First-principles data

According to DFT (PBEsol), cubic Sc6AlGaN2 (Fm-3m, No. 225) has a bulk modulus B of 118 GPa. At the r2SCAN meta-GGA level, cubic Zr6InSi (Pm-3, No. 200) (remark: doubtful) shows an e-ph coupling constant of 1.105 and a conduction-electron mean free path at 300 K of 1.165 nm. At the r2SCAN meta-GGA level, CaO2 (Pna21) (-3% biaxial strain in the (001) plane) shows a lowest q = 0 optical phonon frequency ν_opt (minus sign if imaginary) of 135.2 cm-1, a one-third of the trace of the high-frequency dielectric tensor of 3.256 and a direction-averaged n(0) of 1.804. As measured, unstrained CaO2 (tetragonal, I4/mmm) has a refractive index of 1.895 (at 589 nm). According to DFT (PBEsol), rhombohedral Hg7Se5Te2 (R3m, No. 160) has a V/N of 30.4 Å3/atom. At the HSE06 hybrid DFT level, tetragonal Ru3Al2Si (P4/mmm, No. 123) shows an elastic stiffness c33 of 435.8 GPa, an elastic stiffness c44 of 116.8 GPa, a Poisson's ratio from the Hill-averaged bulk and shear moduli of 0.271, a longitudinal wave speed cL in a polycrystal of 7.133 km/s, a transverse wave speed cT in a polycrystalline solid of 4.000 km/s and a Debye temperature ΘD from the average sound velocity of 567.2 K. At the r2SCAN0+SOC level, Ba2TlNbO6 (I4/m) shows a calculated electronic band gap of 4.94 eV. At the optB88-vdW level, MgSc2In (Cmcm) shows a formation energy per atom of -0.31 eV/atom. At the MACE-MPA-0 (machine-learned potential) level, orthorhombic Ba3SrPt4Ni4 (Pmm2, No. 25) shows a formation energy per atom of -0.38 eV/atom. At the SevenNet-0 (machine-learned potential) level, Cr3N2 (R-3m) shows a formation energy per atom of -0.48 eV/atom. According to PET-OMAD-S (machine-learned potential), tetragonal Zn3Ga (I4/mmm, No. 139) has a formation energy per atom of 0.04 eV/atom. According to HISS, monoclinic CdMg3S2Te2 (Pm, No. 6) ((001) in-plane biaxial strain of +1.5%) has a calculated Eg (direct) of 2.264 eV. According to HSE06 hybrid DFT, tetragonal Gd2BiO2 (I4/mmm, No. 139) ((001) in-plane biaxial strain of -2%) has a calculated electronic band gap of 0.00 eV. According to r2SCAN meta-GGA, hexagonal CaGa2Si2 (P6_3/mmc, No. 194) (keeping the CaAl2Si2 lattice) has a calculated electronic band gap of 0.00 eV. According to MS1, trigonal SnGeC6 (P3m1, No. 156) (remark: doubtful: it includes the strain energy of another functional's geometry) has a formation energy per atom of 1.32 eV/atom. According to r2SCAN meta-GGA, Pt2Ni2AgIrAl6 (I4mm) has a formation energy per atom of -0.71 eV/atom. According to r2SCAN meta-GGA, monoclinic Ti3CuAl2 (Pm, No. 6) has a calculated electronic band gap of 0.00 eV. At the r2SCAN+D4 level, Ga4AlAs3N2 (C2) (remark: doubtful: it includes the strain energy of another functional's geometry) shows an enthalpy of mixing ΔH_mix from the I-4 end members Ga4AlN5 and Ga4AlAs5 of 178.0 meV per atom. According to HSE12, tetragonal GaAl2As3 (I-4m2, No. 119) has a calculated Eg (direct) of 2.391 eV. At the r2SCAN meta-GGA level, Sc2AsTe (R3m) shows a ρph(300 K) in the ab plane of 29.95 μΩ cm, a ρph(300 K) along c of 176.9 μΩ cm, an e-ph coupling constant of 0.279 and a conduction-electron mean free path at 300 K of 5.251 nm. According to DFT-LDA, cubic Mg2AuRh (Fm-3m, No. 225) has a density of states within about 0.2 eV of the Fermi energy of 0.473 states/eV per atom and a mean magnitude of the group velocity on the Fermi surface of 6.145 10⁵ m/s. According to DFT (PBEsol), rocksalt sodium bromide ([110], [001] shear strain component = +1.12%) has a calculated electronic band gap of 4.06 eV. When unstrained NaBr (Fm-3m) is measured, the band gap is 7.1 eV. According to DFT (PBEsol), tetragonal CaHfGa (P4/nmm, No. 129) has a bulk modulus B of 54 GPa. According to r2SCAN meta-GGA, monoclinic Cs2Al2Se3S (Pm, No. 6) has an average electron effective mass of 0.35 m_e. According to rVV10, Ge2Y2S5 (P-3m1) has a lowest q = 0 optical phonon frequency ν_opt (minus sign if imaginary) of -79.08 cm-1.